DFT results

Calculations on a Mo substitutional on Co in gamma′-Co3Ta (1/24 substitution) with PBEsol yield a lattice parameter a of 3.611 Å, an average nearest-neighbor distance at the 12-coordinate dopant site of 2.602 Å and a volume change per atom of 1.837 %.
With PBEsol, we obtain for the (111) surface of Ga2Ti6C in Fm-3m (slab thickness = 14.0 Å) a nearest-neighbor distance averaged over all atoms of 2.234 Å, a film thickness (nucleus to nucleus) of 11.81 Å and a minimum distance between any two atoms of 2.033 Å.
With HSE06, we obtain for a neutral Te vacancy in La6BiSb3Te2 in P-1 (36-atom cell, from the pure elements) (remark: doubtful: it includes the strain energy of another functional's geometry) an energy of formation of 4.45 eV.
With r2SCAN+SOC, we obtain for a S substitutional on C in PtMo2C in P-3m1 (1/9 substitution) a N(E) within ~0.4 eV of EF of 0.718 states/eV per atom.
Calculations on a sheet of Mo2SSeTe2 in Cm (3 layers) with rVV10 yield an orientationally averaged effective hole mass (harmonic average) of 1.632 m₀.
With r2SCAN+SOC, we obtain for the (10-10) surface of In3PdCa3Ge2 in P-62m (slab thickness = 18.9 Å) (remark: doubtful: it includes the strain energy of another functional's geometry) a surface energy of 0.94 J/m².
With SevenNet-l3i5+D3(BJ) (machine-learned potential), we obtain for a neutral vacancy on the La sublattice (site 2 of 3) in LuLa3O6 in Pm (30-atom supercell, referenced to the pure elements) an energy of formation of 10.83 eV.
With r²SCAN, we obtain for a neutral Ta vacancy (6-fold site) in Ta4B3Sn in P63/mmc (48-atom cell) a N(E) within ~0.4 eV of EF of 0.274 states/eV per atom.
Calculations on a neutral Sn antisite on the Ti site (next to 2 Sn and 10 Ti) in SnTi8 in I4/mmm (periodic cell with 27 atoms) with LDA yield a N(E) within ~0.4 eV of EF of 1.288 states/eV per atom.
Calculations on Sc6AsP2Sb2Bi in C2/m with SCAN (remark: doubtful: it includes the strain energy of another functional's geometry) yield a ΔE_mix vs. C2/m Sc6As3Sb2Bi and C2/m Sc6P3Sb2Bi of 3.546 meV/atom.
Calculations on a neutral Si self-interstitial in ordered Sn0.1Ge0.1Si0.8 in P1 (periodic cell with 30 atoms) with TM yield a calculated HOMO-LUMO energy gap ΔEHL of 0.000 eV.
With PBEsol, we obtain for a neutral Zr antisite on the Y site in InZrY2O in P4/mmm (30-atom supercell, referenced to the pure elements) an energy of formation of 0.50 eV.
Calculations on a neutral Na antisite on the Rb site in NaRb2AsF6 in Fm-3m (periodic cell with 40 atoms) with MS1 yield a calculated max. energy gap near EF of 4.984 eV and a calculated HOMO-LUMO energy gap ΔEHL of 4.984 eV.
With r²SCAN, we obtain for CuNi6Co in P4/mmm a lattice parameter a of 3.492 Å and a length of lattice vector c of 6.978 Å.
With TM, we obtain for a 2D slab of CeH2P2O6 in P-3m1 (thickness of 2 layers) an IP of 6.69 eV.
With PBEsol, we obtain for cubic zirconium nitride a cell volume per atom of 11.8 Å^3/atom. In the lab, it shows a volume of 11.99 Å³/atom (diffraction).
With r²SCAN, we obtain for Pd substituting for Cu (next to 6 Al and 6 Cu) in Ag2Cu2Al3 in R3m (1 in 8) a N(E) within ~0.4 eV of EF of 0.271 states/eV per atom.
Calculations on Ti2Zr3Mg in P4/mmm with r2SCAN+SOC (remark: doubtful: it includes the strain energy of another functional's geometry) yield an E_f of 0.03 eV/atom.
With r²SCAN, we obtain for the (110) surface of Pt4Sr3Ge2 in C2/m (slab thickness = 7.9 Å) a surface energy of 0.94 J/m².
With r2SCAN+SOC, we obtain for a neutral vacancy on the O sublattice (next to 2 Ir and 1 Ru) in Ir3RuO8 in R-3 (periodic cell with 24 atoms) (remark: doubtful: the average over energy may be far from the value at the Fermi level itself, and can even change the other way) a N(E) within ~0.4 eV of EF of 0.590 states/eV per atom.
Calculations on Mo6BaKTe6 in P-6 with optB88-vdW yield an E_f of -0.55 eV/atom.
Calculations on Sn4AuNi2 in R-3m with WC yield a N(E) within ~0.2 eV of EF of 0.386 states/eV per atom.
With r²SCAN, we obtain for a neutral O interstitial in Ti5Ge3N in P63/mcm (36-atom cell, from the pure elements) an energy of formation of -1.58 eV.
With PBEsol, we obtain for CuRuNb in I4mm a C13 of 158.6 GPa, a C33 of 363.9 GPa, a C44 of 79.44 GPa and a ν_VRH of 0.374.
Calculations on a neutral vacancy on the Ca sublattice in IrCaSr2 in Pnma (periodic cell with 32 atoms) with HSE03 yield a N(E) within ~0.4 eV of EF of 0.430 states/eV per atom.
Calculations on a 2D slab of VZr3S8 in R-3m (number of layers: 1) with HSE06+D3(BJ) (remark: doubtful) yield a calculated electronic band gap of 1.12 eV.
With PBEsol, we obtain for a Cd substitutional on Ga in Ga2Cu9Sc in C2/m (1/6 substitution) a N(E) within ~0.4 eV of EF of 0.467 states/eV per atom.
With PBEsol, we obtain for a neutral W interstitial in HfWRuC in P-6m2 (32-atom cell, from the pure elements) an energy of formation of 2.22 eV.
With PBEsol, we obtain for the (001) surface of UGeO4 in I41/a (11.0 Å film) a nearest-neighbor distance averaged over all atoms of 1.864 Å, a film thickness (nucleus to nucleus) of 9.956 Å and a minimum distance between any two atoms of 1.771 Å.
With HISS+SOC, we obtain for the (010) surface of cesium bromodiiodide (CsI2Br) in Pnma (slab thickness = 13.1 Å) a CBM depth below vacuum of 3.43 eV.
Calculations on a neutral vacancy on the Sn sublattice in SnPbS2 in R-3m (periodic cell with 32 atoms) with B3LYP yield a calculated max. energy gap near EF of 1.050 eV and a calculated HOMO-LUMO energy gap ΔEHL of 1.050 eV. In experiments on undoped SnPbS2 (Pnma), the optical gap is 1.05 eV.
Calculations on the (10-10) surface of MnAl6Si2 in P-62m (5.9 Å film) with optB86b-vdW (remark: doubtful) yield a near-EF spin polarization of 1.85 %.